| formula | symmetry | system | functional | electronic density of states near the Fermi level (within about 0.4 eV) [states/eV per atom] | spin polarization near the Fermi level [%] | largest atomic spin magnetic moment [μ_B] | elastic strain energy [meV/atom] | axial stress under uniaxial loading (tensile positive) [GPa] | measured |
|---|---|---|---|---|---|---|---|---|---|
| tetragonal ThFe₄Al₈ | I4/mmm, tetragonal | -0.75% axial strain in the [110] direction | PBEsol | 0.583 | -27.66 | 1.375 | 0.561 | -1.677 | unstrained ThFe4Al8 (I4/mmm): ordered moment = 1 μB (powder, for Fe, 1.5 K, neutron diffraction) |